hybrid DFT (HSE06) gives Al8Si (space group I4/mmm) (remark: doubtful: it includes the strain energy of another functional's geometry) an energy of formation of 0.07 eV per atom.
DFT (r2SCAN) gives Zn₃Cd₃S₂SeTe₃ (space group Cm) an energy of formation of -0.67 eV per atom.
N12 predicts that HfZrAsP (space group R3m) has an energy of formation of -1.35 eV per atom.
r²SCAN+D4 gives SrO (space group P42/mnm) an energy of formation of -2.85 eV per atom. Measurements on SrO (NaCl type, Fm-3m) find a formation enthalpy of -592 kJ/mol (298 K).
DFT (PBEsol) gives BaIr₂In₅ (space group Immm) an energy of formation of -0.31 eV per atom.
rev-vdW-DF2 gives Y₂RhAl₈ (space group P4/mmm) (remark: doubtful: it includes the strain energy of another functional's geometry) an energy of formation of -0.57 eV per atom.
r²SCAN+SOC gives Cd2HgSeTe2 (space group P3m1) an energy of formation of -0.48 eV per atom.
SCAN+rVV10 predicts that Li₂IrBr₆ (space group P3̄1m) has an energy of formation of -1.10 eV per atom.
DFT (PBEsol) gives ZrMnPt₂ (space group I4̄m2) an energy of formation of -0.73 eV per atom.
DFT (LDA) gives CaMg₃CuSe₅ (space group Imm2) (remark: doubtful: it includes the strain energy of another functional's geometry) an energy of formation of -1.12 eV per atom.
SevenNet-0 (machine-learned potential) gives beta1-K₂UF₆ an energy of formation of -3.31 eV per atom.
DFT (PBEsol) gives TaIrRh (space group P6₃/mmc) an energy of formation of -0.54 eV per atom.
MACE-MPA-0 (machine-learned potential) predicts that AgInSeSO8 (space group Cm) has an energy of formation of -1.19 eV per atom.
r²SCAN+SOC gives HfPtCuIn (space group F4̄3m) an energy of formation of -0.61 eV per atom.
r²SCAN+rVV10 predicts that HgPb₂Br₄ (space group C2/m) has an energy of formation of -1.00 eV per atom.
BEEF-vdW predicts that Ta₂ReMn (space group Pmma) has an energy of formation of -0.34 eV per atom.
PET-OMat-S (machine-learned potential) gives MoCo₈ (space group I4/mmm) an energy of formation of 0.06 eV per atom.
hybrid DFT (HSE06) predicts that SrPdP (space group P6₃/mmc) (remark: doubtful: it includes the strain energy of another functional's geometry) has an energy of formation of -1.12 eV per atom.
rVV10 gives NbSn₂TeS₃Se₂ (space group Cm) an energy of formation of -0.50 eV per atom.
DFT (LDA) gives RbIn4I5 (space group I4/m) an energy of formation of -0.91 eV per atom.
r²SCAN+SOC predicts that ordered Hf₀.₅Ti₁.₅Cu (space group P4mm) (remark: doubtful: it includes the strain energy of another functional's geometry) has an energy of formation of -0.12 eV per atom.
DFT (r2SCAN) predicts that ordered Ta₁.₅Nb₀.₅Ga (space group Amm2) has an energy of formation of -0.17 eV per atom.
vdW-DF2 predicts that Nb₂MoSiGe (space group Pmc2₁) has an energy of formation of -0.17 eV per atom.
DFT (PBEsol) gives CaMgAgGa (space group F4̄3m) an energy of formation of -0.30 eV per atom.
DFT (r2SCAN) predicts that YTaO₄ (space group I4₁/amd) has an energy of formation of -3.46 eV per atom. Experimentally, YTaO4 (M' monoclinic, P2/c) has a formation enthalpy of -2067 kJ/mol (powder, 298 K, oxide melt solution calorimetry with literature oxide enthalpies).
DFT (r2SCAN) gives TaNiGa (space group P-62m) an energy of formation of -0.36 eV per atom.
HSE06+D3(BJ) gives a sheet of PoBiBr (space group P3m1) (1 layer) (remark: doubtful: it includes the strain energy of another functional's geometry) an energy of formation of -0.38 eV per atom.
vdW-DF3-opt2 gives IrRhZnAl (space group F4̄3m) (remark: doubtful: it includes the strain energy of another functional's geometry) an energy of formation of -0.69 eV per atom.
hybrid DFT (HSE06) gives SrMoF₆ (space group R3̄) an energy of formation of -3.21 eV per atom.
PET-MAD-S 1.6+D3(BJ) (machine-learned potential) predicts that a sheet of Hf₃S₂Se₂Te₂ (space group C2) (layer count 1) has an energy of formation of -1.39 eV per atom.
hybrid DFT (HSE06) predicts that ordered SrMg₀.₂₅Zn₀.₇₅ (space group I4/mmm) (remark: doubtful: it includes the strain energy of another functional's geometry) has an energy of formation of -0.10 eV per atom.
hybrid DFT (HSE06) gives MoPt₂Si₃ (space group Pmc2₁) (remark: doubtful: it includes the strain energy of another functional's geometry) an energy of formation of -0.75 eV per atom.